Calculated properties

Task: estimate the r2SCAN result for HfPtSi in Pnma.
Answer: V/N 16.0 A^3/atom
Experimentally, HfPtSi (Pnma) has a volume of 15.91 Å³/atom (diffraction).

Task: estimate the PBE result for Fe6Co6PtNi in P4mm (at 8 GPa).
Answer: change in cell volume -3.692 %